cubic AgCaCoH6 (F-43m, no. 216) was studied in r2SCAN, where its density equals 4.513 g/cm3, its mean distance to the closest neighbouring atom equals 1.725 Å, its unit-cell parameter a equals 6.792 Å and its ⟨d_NN⟩ (Ag site, 12-fold coordination) equals 2.407 Å.
Within HSE06, hexagonal Sc2PBi (P63/mmc, no. 194) (P = 2 GPa) is found to have a lowest zone-center optical phonon frequency (negative if imaginary) of 62.05 cm^-1.
tetragonal Na2SeO4 (I-42m, no. 121) was studied in r2SCAN, where its density equals 2.579 g/cm3, its mean distance to the closest neighbouring atom equals 1.835 Å, its unit-cell parameter a equals 5.574 Å, its length of lattice vector c equals 7.831 Å and its ⟨d_NN⟩ (Se site, 4-fold coordination) equals 1.647 Å. Measurements on Na2SeO4 (Fddd) find a density of 3213 kg/m³ (290 K).
Within WC, tetragonal IrRhPt10 (I4/mmm, no. 139) is found to have an average DOS within approximately ±0.4 eV of the Fermi level of 1.490 states/eV per atom.
Hf3Fe2Ni (P4/mmm) (+2% uniaxial strain along [100]) was studied in OFR2, where its average DOS within approximately ±0.2 eV of the Fermi level equals 0.818 states/eV per atom, its strain energy E_s equals 4.461 meV/atom and its tension-positive uniaxial stress equals 4.690 GPa.
Within PBE0-1/3, rhombohedral LiThNSe (R-3m, no. 166) (shear strain of +2.25% between the [11-20] and [1-100] directions) (remark: without LO-TO splitting) is found to have a highest optical phonon frequency at Γ of 588 cm^-1.
Within r2SCAN, BeS (P42/mnm) is found to have a ΔE relative to the WZ phase of 51.61 meV/atom.
Within rVV10, 1T-NbTe2 (uniaxial ε_[11-20] = +2.25%, ε_⊥ = 0) (remark: without LO-TO splitting) is found to have a highest optical phonon frequency at Γ of 239 cm^-1. In experiments on unstrained NbTe2 (monoclinic distorted 1T, C2/m), the highest zone-centre phonon is 254.1 cm⁻¹ (Raman spectroscopy).
Within rSCAN, tetragonal CsMg4As3 (P4/mmm, no. 123) is found to have an average electron effective mass of 0.35 m_e.
trigonal TaRuN2 (P321, no. 150) was studied in HSEsol+SOC, where its calculated E_g equals 0.00 eV.
Within PBEsol, tetragonal Ba3PtO4 (I4/mmm, no. 139) (ε_biax = -0.5% in the (001) plane) is found to have an average ε_∞ of 5.688, a static refractive index n(0) averaged over directions of 2.385 and a n_e − n_o of -0.240.
γ-GaSe (R3m, no. 160) ([11-20] axis strained uniaxially by +1.6%) was studied in HSE06+D3 (remark: without LO-TO splitting), where its highest optical phonon frequency at Γ equals 309 cm^-1. Measurements on unstrained GaSe (γ, R3m) find a highest zone-centre phonon of 307.4 cm⁻¹ (single crystal, 298 K, A1 mode, Raman scattering).
monoclinic ordered Sn0.5Ge0.5 (Cm, no. 8) was studied in r2SCAN+D3(BJ), where its average DOS within approximately ±0.4 eV of the Fermi level equals 0.033 states/eV per atom.
Within r2SCAN, monoclinic InHgBi2As2 (Pm, no. 6) is found to have an average DOS within approximately ±0.2 eV of the Fermi level of 0.403 states/eV per atom.
trigonal ZrSiNbN3 (P3m1, no. 156) was studied in r2SCAN, where its V/N equals 10.1 Å³/atom.
Within HSE06, orthorhombic YSF (Pnma, no. 62) is found to have a V/N of 19.3 Å³/atom. As measured, YSF (P63/mmc) has a volume of 19.88 Å³/atom (diffraction).
Within PBEsol, tetragonal Sc3NiZn2 (P4/mmm, no. 123) is found to have a ΔE_f of -0.42 eV/atom.
MgCN2 (R-3m) (+3% uniaxial strain along [0001], other dimensions held) was studied in DD-r2SCANH, where its calculated E_g equals 6.22 eV.
tetragonal Au5Ni (P4/mmm, no. 123) was studied in EAM (force field), where its G_VRH equals 31.44 GPa, its modulus of elasticity (Hill average) equals 88.53 GPa, its elastic tensor component C11 equals 213.5 GPa, its elastic tensor component C12 equals 124.2 GPa, its elastic tensor component C13 equals 149.9 GPa and its elastic tensor component C33 equals 171.6 GPa.
cubic Mn3CdTe4 (P-43m, no. 215) was studied in PET-OMat-S (machine-learned potential) (remark: not the ground state), where its ΔE_f equals -0.19 eV/atom.
Within vdW-DF3-opt2, Sc3Te2Se (P-3m1) (-4.5% uniaxial strain along [0001]) is found to have a V/N of 23.0 Å³/atom.
Within LDA, MnFe2Al (Fm-3m) (on the lattice of MnFe2Ga) is found to have a lowest zone-center optical phonon frequency (negative if imaginary) of 238.8 cm^-1.
Within r2SCAN, In4Al3As2Sb5 (R3m) (+3% uniaxial strain along [0001]) is found to have a strain energy E_s of 7.602 meV/atom and a tension-positive uniaxial stress of 2.631 GPa.
SrCaSnO4 (Pmc21) was studied in PBEsol+D3, where its V/N equals 13.8 Å³/atom.
rhombohedral RbGeP (R3m, no. 160) was studied in r2SCAN, where its density equals 3.886 g/cm3, its mean distance to the closest neighbouring atom equals 2.771 Å, its unit-cell parameter a equals 3.771 Å, its length of lattice vector c equals 19.68 Å and its ⟨d_NN⟩ (Rb site, 7-fold coordination) equals 3.520 Å.
Within BEEF-vdW, trigonal ZnBr2 (P-3m1, no. 164) is found to have a calculated E_g of 3.07 eV.
Within r2SCAN, monoclinic ZrMoTi2Si4 (Pm, no. 6) is found to have a density of 5.374 g/cm3, a mean distance to the closest neighbouring atom of 2.496 Å, a unit-cell parameter a of 5.052 Å, a lattice constant b of 3.695 Å, a length of lattice vector c of 6.544 Å and a β (conventional cell) of 91.38 deg.
Within r2SCAN, CsAg2F3 (Immm) is found to have a lowest zone-center optical phonon frequency (negative if imaginary) of 42.57 cm^-1.
trigonal Pt3SSe5 (P3m1, no. 156) was studied in r2SCAN+D3(BJ), where its V/N equals 20.6 Å³/atom.
orthorhombic ordered In0.25Al0.75As (Pmm2, no. 25) was studied in HSE06, where its V/N equals 24.1 Å³/atom.
rhombohedral AgIrS2 (R-3m, no. 166) was studied in HSE06 (remark: doubtful: two programs disagree under PBEsol), where its mean distance to the closest neighbouring atom equals 2.373 Å, its length of lattice vector c equals 21.20 Å and its ⟨d_NN⟩ (Ag site, 2-fold coordination) equals 2.381 Å.
Within PET-OMAD-S (machine-learned potential), MgCd2Se3 (Cmc21) (+2% biaxial strain in the (001) plane, other dimensions held) is found to have a lowest zone-center optical phonon frequency (negative if imaginary) of 37.46 cm^-1.